Computed values

* Pd8Au in I4/mmm, (100) face, 12.4 Å slab: hybrid DFT (HSE06) work function 4.7 eV
* pentavanadium octasulfide in C2/m: optB86b-vdW density of states N(E) averaged over approximately EF ± 0.4 eV 0.671 states/eV per atom, spin polarization near the Fermi level 18.27 %, max. atomic spin moment ms 1.430 μB; vs observed: ordered moment = 1.5 μB (for V, neutron diffraction)
* V3Mn2Al2 in R-3m: DFT-PBEsol enthalpy of formation -0.3 eV per atom
* TiNbV in P4/nmm, (110) face, 6.7 Å slab: DFT (r2SCAN) density of states N(E) averaged over approximately EF ± 0.2 eV 1.407 states/eV per atom
* Sr4CaTe5 in I4/mmm: hybrid DFT (HSE06) computed largest eigenvalue gap in the neighborhood of the Fermi level 2.438 eV, computed E_gap (HOMO-LUMO) 2.438 eV
* Ni3GeTe2 in P63/mmc, sheet, 1 layer: r2SCAN+rVV10 computed Eg 0.0 eV
* NaI3O8 in P-4, point defect P(O) (site 4 of 4), 3.12% P-doped: DFT (LDA) computed E_gap (HOMO-LUMO) 0.340 eV
* Y3Cu9ZnGa5 in C2/c, dopants far apart: DFT (LDA) density of states N(E) averaged over approximately EF ± 0.4 eV 0.489 states/eV per atom
* NbRh3 in Pm-3m, point defect Ca(Nb), 12.5% Ca-doped: DFT (r2SCAN) a-axis lattice constant 3.880 angstrom, average nearest-neighbor distance at the 12-coordinate dopant site 2.819 angstrom, relative change in mean atomic volume 1.090 %
* W6Mo in I4/mmm, (100) surface, 6.3 Å film: EAM (force field) specific surface energy 2.9 J/m²
* Sc3BiTe2 in Immm, (001) face, 6.2 Å slab: optB86b-vdW work function 3.4 eV
* Cu10Sn5Te13I2 in P1, dopants far apart: BEEF-vdW (remark: doubtful: the average over energy may be far from the value at the Fermi level itself, and can even change the other way) density of states N(E) averaged over approximately EF ± 0.4 eV 0.336 states/eV per atom